Calculated properties

Calculations on IrBaLiH6 (F-43m) with HSE06+BSE yield an exciton binding energy (lowest direct state) of 0.971 eV and a 589 nm refractive index with excitonic contributions included of 2.186.
With HSE06+BSE, we obtain for Rb4HCl2Br (P2/m) an exciton binding energy (lowest direct state) of 1.417 eV, an excitation energy of the lowest-lying bright excitonic state of 3.315 eV and a 589 nm refractive index with excitonic contributions included of 1.824.
Calculations on HfZrSi2O8 (I-4) (-1.2% biaxial strain in the (001) plane) with HSE06+BSE yield an exciton binding energy (lowest direct state) of 0.902 eV, an excitation energy of the lowest-lying bright excitonic state of 5.498 eV and a 589 nm refractive index with excitonic contributions included of 2.082.
Calculations on Lu4Si3GeO14 (Pm) with HSE06+BSE (remark: doubtful) yield an exciton binding energy (lowest direct state) of 0.955 eV and a 589 nm refractive index with excitonic contributions included of 1.826.
With HSE06+BSE, we obtain for Hf3Ca2O8 (C2/m) (sheared by +1.5% between the [100] and [010] axes) an exciton binding energy (lowest direct state) of 0.800 eV, an excitation energy of the lowest-lying bright excitonic state of 5.235 eV and a 589 nm refractive index with excitonic contributions included of 2.011.
Calculations on LiZnBO3 (P-1) with HSE06+BSE yield an exciton binding energy (lowest direct state) of 0.730 eV and a 589 nm refractive index with excitonic contributions included of 1.799.
Calculations on HfMgF6 (C2/m) (at the lattice parameters of MgTiF6) with HSE06+BSE yield an exciton binding energy (lowest direct state) of 3.438 eV, an excitation energy of the lowest-lying bright excitonic state of 7.325 eV and a 589 nm refractive index with excitonic contributions included of 1.513.
Calculations on CdI2-type silicon(IV) sulfide (P-3m1) with HSE06+BSE yield an exciton binding energy (lowest direct state) of 0.296 eV.
With HSE06+BSE, we obtain for AlLiRb2F6 (P-3m1) (under biaxial strain of -3% in the (11-20) plane) an exciton binding energy (lowest direct state) of 1.639 eV and a 589 nm refractive index with excitonic contributions included of 1.466.
Calculations on SrBaSeSO8 (P3m1) with HSE06+BSE yield an exciton binding energy (lowest direct state) of 2.276 eV and a 589 nm refractive index with excitonic contributions included of 1.663.
With G0W0+BSE, we obtain for MgNa2C2O6 (R-3m) an exciton binding energy (lowest direct state) of 2.313 eV and a 589 nm refractive index with excitonic contributions included of 1.597. In experiments on MgNa2C2O6 (R-3), the refractive index is 1.605 (at 589 nm, in the basal plane).
With HSE06+BSE, we obtain for silver bismuth tungstate (I-4) an exciton binding energy (lowest direct state) of 0.499 eV, an excitation energy of the lowest-lying bright excitonic state of 3.473 eV and a 589 nm refractive index with excitonic contributions included of 2.339.